Formula	Symmetry	Functional	Formation energy from the elements [eV/atom]	experimental value
Zr4CSb2As	P-3m1	DFT-PBEsol	-0.88	-
MoIr2Al	P4/mmm	r2SCAN+SOC	-0.66	-
AlNbCN	P3m1, #156	DFT-r2SCAN	-0.60	-
cadmium oxide	Pm$\bar{3}$n, #223	DFT-r2SCAN	-1.09	CdO (Fm-3m): formation enthalpy -258.4 kJ/mol (298 K, Kubaschewski thermochemical tables)